Calculated properties

Sr2ZrTiO6 [I4/m], neutral vacancy on the strontium sublattice, 40-atom cell
functional: PBEsol
remark: doubtful
net spin moment of the cell: 0.437 μB
largest spin moment on one atom: 0.032 μB

Ru2PAs [Pmn21], (100)-oriented surface, 6.4 Å film
functional: PET-MAD-S 1.6 (machine-learned potential)
surface energy: 1.6 J/m2

GeSi3 [P21/m], (010)-oriented surface, 7.8 Å film, hydrogen-capped
functional: PBE
ionization potential: 4.9 eV

FeS [Pnma], (001)-oriented surface, 11.1 Å film
functional: optB86b-vdW
remark: doubtful
density of states within about 0.2 eV of the Fermi level: 0.795 states/eV per atom

TaNbAsP [Imm2], (100)-oriented surface, 10.0 Å film
functional: LDA
mean distance to the nearest neighbour: 2.476 Å
distance between the film's outermost nuclei: 8.617 Å
shortest distance between two atoms: 2.356 Å

CsSrBr3 [Pnma], (001)-oriented surface, 8.1 Å film
functional: PBEsol
mean distance to the nearest neighbour: 3.056 Å
distance between the film's outermost nuclei: 6.905 Å
shortest distance between two atoms: 2.890 Å

BaPb3 [R-3m]
functional: r²SCAN
density of states within about 0.4 eV of the Fermi level: 0.437 states/eV per atom

rhombohedral K2Sn2O3
functional: LDA
volume: 20 Å³/atom
experimental value: volume 21.28 Å³/atom (diffraction)

1T-SnSe2 [P-3m1], under -1% of biaxial strain in the (0001) plane
functional: HSE06@PBE
calculated widest gap near the Fermi level: 1.055 eV
calculated gap between filled and empty levels: 1.055 eV
experimental value: unstrained SnSe2 (1T layered hexagonal (trigonal), P-3m1): band gap 1.0 eV (optical absorption)

MoPt, (100) thin film, about 11 Å thick ({0001} on the underlying hexagonal axes), with Co for the outermost Mo
functional: BLYP
density of states within about 0.2 eV of the Fermi level: 1.150 states/eV per atom
spin polarisation near the Fermi level: -30.56 %
largest spin moment on one atom: 1.790 μB

YLuCl6 [C2]
functional: r²SCAN
hole mass (harmonic mean over directions): 1.496 m_e

PdTeSe [P3m1], (11-20) surface, 5.9 Å film
functional: LDA
density of states within about 0.2 eV of the Fermi level: 0.331 states/eV per atom

TiVSi2 [Cmmm], (010) surface, 6.3 Å film
functional: PBEsol
work function: 3.9 eV

CdZnSe2 [Cm], (010)-oriented surface, 10.3 Å film
functional: HSE06
calculated band gap: 2.6 eV
experimental value: bulk CdZnSe2 (alloy, F-43m): band gap 2.1 eV (experimental value quoted from Adachi's 2009 compilation)

RbSn3 [P63/mmc], (0001)-oriented surface, 5.4 Å film
functional: PBEsol
surface energy: 0.3 J/m2

CrAlO2Cl2 [Pmm2], substitutional cobalt on the chromium site, 1 in 4
functional: rev-vdW-DF2
net spin moment of the cell: 11 μB
largest spin moment on one atom: 2.657 μB

Na2ReIBr5, 2D sheet
functional: PBE
ionization potential: 6.2 eV

Mn2PtNi [Pmmm]
functional: LDA
remark: doubtful
density of states within about 0.2 eV of the Fermi level: 1.335 states/eV per atom
mean Fermi velocity: 2.159 10⁵ m/s
shear modulus (Hill average): 157.9 GPa
Young's modulus (Hill average): 400.2 GPa
Poisson's ratio (Hill average): 0.267
longitudinal speed of sound in a polycrystal: 6.126 km/s

zinc-blende GaN [F-43m], (110)-oriented surface, 8.0 Å film
functional: WC
remark: doubtful: it includes the strain energy of another functional's geometry
surface energy: 2.0 J/m2

SnO [Pmn21], sheet, 2 layers
functional: HSE06@PBE
ionization potential: 5.8 eV
experimental value: SnO (P4/nmm): ionisation energy 4.65 eV (film, p-type, measured in air, photoelectron spectroscopy in air)

delafossite PdCoO2
functional: PBEsol
volume: 10 Å³/atom

L12 Ni3Mn [Pm-3m], (111) surface, 4.0 Å film
functional: PBE
work function: 4.8 eV

Ag5HgSbO6 [P-31c], neutral antimony antisite on the silver site (3-fold site), 26-atom cell
functional: r2SCANh
calculated widest gap near the Fermi level: 0.583 eV
calculated gap between filled and empty levels: 0.131 eV

Ta3Hf2C5 [I4/mmm], substitutional oxygen on the carbon site (next to 6 Ta), 4% O
functional: WC
density of states within about 0.4 eV of the Fermi level: 0.265 states/eV per atom

GaPN2O [Cm], (010)-oriented surface, 8.8 Å film
functional: PBEsol
surface energy: 2.1 J/m2

TaSi3C4 [P3m1], V substituting for Ta, 1 in 4
functional: PBE
lattice constant a: 3.141 Å
lattice constant c: 10.61 Å
mean distance from the doped site to its 4 nearest neighbours: 1.992 Å
change in volume per atom: -1.441 %

AlCu [R-3m], (11-20)-oriented surface, 9.7 Å film
functional: PBE
density of states within about 0.2 eV of the Fermi level: 0.401 states/eV per atom

RuIr3O8 [Cmmm], substitutional fluorine on the oxygen site (site 3 of 3), 12.5% F
functional: LDA
density of states within about 0.4 eV of the Fermi level: 0.498 states/eV per atom

WMoGe2Si2 [C2/m], (100)-oriented surface, 12.1 Å film
functional: PBE
density of states within about 0.2 eV of the Fermi level: 0.609 states/eV per atom

tetragonal Cu2HgI4
functional: HSE06
calculated smallest direct gap: 1.700 eV
experimental value: Cu2HgI4 (I-42m): band gap 1.96 eV (film, optical measurement)

In3Sr [P63/mmc], (0001)-oriented surface, 7.5 Å film
functional: PBE
work function: 3.0 eV

InGa2AlO6 [R3]
functional: SevenNet-l3i5 (machine-learned potential)
elastic constant C44: 69.80 GPa
highest zone-centre vibration of the computed cell: 647.4 cm⁻¹
energy of mixing from Ga3AlO6 and In3AlO6 in the R3 structure: 16.22 meV/atom
Poisson's ratio (Hill average): 0.310
longitudinal speed of sound in a polycrystal: 7.030 km/s
transverse speed of sound in a polycrystal: 3.687 km/s